Computed values

Co2C (Pnnm) | r2SCAN | V/N: 8.9 Å3/atom; vs experimental value: volume = 9.38 Å³/atom (diffraction)
MgHgGe2P4 (I-4), +2.4% uniaxial strain along [001] | LAK | 50th-percentile optical transition energy: 4.400 eV
TiMo2AlC2 (P6_3/mmc) | r2SCAN | heat of formation: -0.56 eV per atom
Ta7Co6 (R-3m), +3% uniaxial strain along [0001], other dimensions held | r2SCAN (remark: doubtful) | elastic strain energy: 15.80 meV/atom